Simulation summary

Q: What does r2SCAN give for the (001) surface of FePt2 [I4/mmm]?
A: The work function φ is 5.1 eV.

Task: estimate the r2SCAN result for the (130) face of Sc4SbS2 [Cmcm, orthorhombic].
Answer: work function φ 3.3 eV

Task: estimate the r2SCAN result for the (210) face of CaCu9Si2 [I41/amd, tetragonal].
Answer: work function φ 4.3 eV

Q: What does r2SCAN give for the (121) face of Fe5Pt6Ga [Immm, orthorhombic]?
A: The work function φ is 4.5 eV.

Task: estimate the r2SCAN result for the (105) face of NdMn2Si2 [I4/mmm, tetragonal].
Answer: work function φ 3.6 eV

Q: What does r2SCAN give for the (0001) face of LiHg3 [P63/mmc, hexagonal]?
A: The work function φ is 3.9 eV.

Task: estimate the RPBE result for the (301) surface of Pd8Ge [I4/mmm].
Answer: work function φ 4.9 eV

Task: estimate the r2SCAN result for the (210) surface of V3Te [Pm-3n].
Answer: work function φ 4.0 eV

Task: estimate the r2SCAN result for the (103) face of ZrPtGe2 [P4/nmm, tetragonal].
Answer: work function φ 4.5 eV

Task: estimate the r2SCAN result for the (20-21) surface of NdPt3Ga2 [P6/mmm].
Answer: work function φ 4.1 eV

Task: estimate the r2SCAN result for the (001) face of Ti3Sn [Cmcm, orthorhombic].
Answer: work function φ 4.2 eV

Q: What does PBEsol give for the (102) face of NbCoB2 [Pnma, orthorhombic] (nonmagnetic calculation)?
A: The work function φ is 3.8 eV.

Q: What does r2SCAN give for the (10-10) surface of Hf6CoGa2 [P-62m] (no spin)?
A: The work function φ is 4.1 eV.

Task: estimate the r2SCAN result for the (11-1) face of Ba6RhAu3 [P21/c, monoclinic].
Answer: work function φ 2.3 eV

Task: estimate the r2SCAN result for the (310) face of ScTi4N5 [I4/m, tetragonal].
Answer: work function φ 2.5 eV

Task: estimate the PBEsol result for the (010) face of Pd2B [Pnnm, orthorhombic].
Answer: work function φ 4.7 eV

Q: What does r2SCAN give for the (110) surface of LiPt3 [Pm-3m]?
A: The work function φ is 4.8 eV.

Q: What does r2SCAN give for the (321) surface of V [Im-3m]?
A: The work function φ is 4.2 eV.
As measured, V (Im-3m) has a work function of 4.3 eV.

Task: estimate the r2SCAN+rVV10 result for the (01-12) face of PdAu [R-3m, rhombohedral].
Answer: work function φ 5.4 eV

Task: estimate the r2SCAN+rVV10 result for the (111) face of BaTl8 [I4/mmm, tetragonal].
Answer: work function φ 3.4 eV

Task: estimate the r2SCAN result for the (331) face of ScPt2In [Fm-3m, cubic].
Answer: work function φ 4.3 eV

Task: estimate the r2SCAN+rVV10 result for the (112) face of La3Mg7Sn4 [C2/m, monoclinic].
Answer: work function φ 3.7 eV

Task: estimate the r2SCAN result for the (103) face of CaNi2Si2 [I4/mmm, tetragonal] (nonmagnetic calculation).
Answer: work function φ 3.8 eV

Task: estimate the r2SCAN result for the (101) surface of RuN2 [Pnnm].
Answer: work function φ 3.9 eV

Task: estimate the r2SCAN result for the (101) face of MgPd2Ag [I4/mmm, tetragonal].
Answer: work function φ 4.4 eV

Task: estimate the r2SCAN result for the (11-23) face of ScNi6Ge4 [R-3m, rhombohedral].
Answer: work function φ 4.5 eV

Task: estimate the r2SCAN result for the (31-3) face of Ta2Nb5W5 [C2/m, monoclinic].
Answer: work function φ 4.7 eV

Task: estimate the r2SCAN result for the (116) face of TmFe2B2 [I4/mmm, tetragonal].
Answer: work function φ 3.4 eV

Task: estimate the r2SCAN result for the (01-12) surface of Sc8ZrTi9B36 [R-3m].
Answer: work function φ 4.0 eV

Task: estimate the r2SCAN result for the (10-11) surface of Zr3O2 [R-3c].
Answer: work function φ 2.9 eV

Q: What does r2SCAN give for the (10-10) surface of Mg2Co3Si [P63/mmc]?
A: The work function φ is 3.8 eV.

Task: estimate the r2SCAN result for the (111) face of NbMn [Pm-3m, cubic] (nonmagnetic calculation).
Answer: work function φ 3.7 eV